Simulation summary

(111) NaTl-type LiZn surface, 17.8 Å film; PET-OMat-S (machine-learned potential); surface energy per unit area: 0.65 J m-2
Ag3In, (10-10) film, about 8 Å thick, with Sn for the outermost In; PBEsol; E_vac − E_F: 4.21 eV
tetragonal SnO, two-dimensional (2D) nanosheet, 2 layers; r2SCAN+rVV10; electron affinity: 3.55 eV [measured: SnO (P4/nmm): electron affinity 3.8 eV (printed film about 4 nm thick, UPS)]
(010) CoWP surface in #62, 3.8 Å film; PBE; DOS within ~0.2 eV of E_F: 1.035 states/eV per atom
Hf2ZrNbO8 in Amm2, neutral O vacancy (site 2 of 6), 24-atom cell; PBEsol; maximum host-atom displacement: 0.283 Å
cerussite (PbCO₃), (010) surface, 5.2 Å film; HSE06@PBE; theoretical band gap: 5.50 eV [measured: bulk PbCO3 (Pnma): band gap 4.4 eV]
NbMoS₄ in #51, Bi replacing Nb, 1 in 4; PBE+D3(BJ); lattice parameter along the a axis: 11.85 Å; unit-cell parameter b: 3.290 Å; unit-cell edge length c: 5.747 Å; average bond length at the dopant site (6 nearest neighbors): 2.653 Å; change in average atomic volume: 4.378 %
ScBr₂Cl in #6; PBEsol; average distance from Sc to its 9 nearest neighbors: 2.929 Å
hexagonal diamond Si in #194, substitutional Bi, 1 in 36; PBE; theoretical maximum bandgap in the neighbourhood of the Fermi energy: 0.264 eV; theoretical energy gap between occupied and unoccupied states: 0.000 eV [measured: undoped Si (4-layer polytype, P63/mmc): band gap 1.2 eV (optical transmission)]
(110) LiGe₂N₃ surface in #36, 14.3 Å film; PBEsol; surface energy per unit area: 1.45 J m-2
Ga₂Te₂S in #9; PBE; lattice parameter along the a axis: 12.31 Å; unit-cell parameter b: 7.729 Å; unit-cell edge length c: 7.456 Å
NiCu₆, thin (001)-oriented layer, about 8 Å thick ({311} on the underlying cubic axes), with Ru for the outermost Cu; LDA; net magnetization: 0.05 Bohr magnetons per atom
CoC₂N₂S₂ in #12; rVV10; maximum spin magnetic moment on a single atom: 0.755 Bohr magnetons [measured: ordered moment 3.02 μB (for Co, 1.5 K, neutron powder diffraction)]
PtSn, thin (101̄0)-oriented layer, about 7 Å thick; LDA; E_vac − E_F: 4.53 eV
MgPb₂Br₆ in #162; PET-MAD-S 1.6+D3(BJ) (machine-learned potential); elastic stiffness c44: 21.14 GPa; max. Γ phonon freq. (computed cell): 201.7 cm⁻¹; ν (Hill average): 0.325; isotropic aggregate V_P: 3.095 km s⁻¹; polycrystalline shear wave velocity: 1.577 km s⁻¹; Debye temperature from elastic constants: 165.7 K
BP in #187, two-dimensional (2D) nanosheet, 4 layers; LDA (remark: doubtful); VBM depth below vacuum: 5.35 eV
MgCdZn2O4 in P3m1, (11-20) surface, 6.7 Å film; PBE; electron affinity: 4.44 eV
LiAlF₄, thin (110)-oriented layer, about 9 Å thick, with H for the outermost F; r2SCAN; theoretical lowest direct band-gap energy E_dir: 6.583 eV
Pt₂SSeTe₂ in #156; PBEsol; incompressibility: 73 GPa
(010) Ga₃AlN₂P₂ surface in #8, 3.5 Å film; r2SCAN; VBM depth below vacuum: 6.00 eV
(112̄0) CdZn₂Te₃ surface in #156, 6.7 Å film; HSE06@PBE; theoretical lowest direct band-gap energy E_dir: 2.347 eV
Ge3Si6C in Cm, (010) surface, 3.8 Å film; PBE; electron affinity: 4.30 eV
(010) TaVF surface in #8, 4.6 Å film; PBEsol; E_vac − E_F: 3.35 eV
SnPtS2Te2 in Cm, Cl substituting for Te (site 3 of 3), 1 in 8; PBEsol; theoretical energy gap between occupied and unoccupied states: 0.000 eV
InGa3O6 in R3, neutral O vacancy (site 2 of 2), 40-atom cell; B3LYP; theoretical maximum bandgap in the neighbourhood of the Fermi energy: 2.764 eV; theoretical energy gap between occupied and unoccupied states: 2.764 eV [measured: (In0.25Ga0.75)2O3 (alloy): band gap 4.55 eV (film)]
GaAlN₂ in #156, Zn replacing Ga (site 2 of 2), 1 in 8; PBEsol; lattice parameter along the a axis: 3.143 Å; unit-cell edge length c: 10.24 Å; average bond length at the dopant site (4 nearest neighbors): 1.990 Å; change in average atomic volume: 0.131 %
Ga₃Te₂Se in #12, Fe replacing Ga (next to 1 Ga, 2 Se and 1 Te), 1 in 18; rSCAN (remark: doubtful: the moment doesn't fit the electron count, so bands are partly filled on this k-mesh); theoretical maximum bandgap in the neighbourhood of the Fermi energy: 0.247 eV; theoretical energy gap between occupied and unoccupied states: 0.000 eV [measured: Ga3Te2Se (alloy, C2/m): band gap 1.78 eV (nanostructure, room-temperature photoluminescence)]
Mo3VS8 in P-6m2, Br substituting for S (site 2 of 4), 12.5% Br; PBE+D3(BJ); lattice parameter along the a axis: 3.161 Å; unit-cell edge length c: 24.30 Å; average bond length at the dopant site (3 nearest neighbors): 2.506 Å; change in average atomic volume: 2.676 %
(001) α-Fe surface, 8.5 Å film; PBE; net magnetization: 2.64 Bohr magnetons per atom
(100) CsAg₃S₂ surface in #12, 7.3 Å film; LDA; theoretical lowest direct band-gap energy E_dir: 0.956 eV
Ba2ZrTiO6 in Fm-3m, neutral Ti vacancy, 40-atom cell; r2SCAN+rVV10 (remark: doubtful: the moment doesn't fit the electron count, so bands are partly filled on this k-mesh); M_tot per cell: 3.343 Bohr magnetons; maximum spin magnetic moment on a single atom: 0.461 Bohr magnetons
chalcopyrite AgGaTe₂; PBEsol; mean atomic volume: 29.8 Å3/atom [measured: volume 29.51 Å³/atom (diffraction)]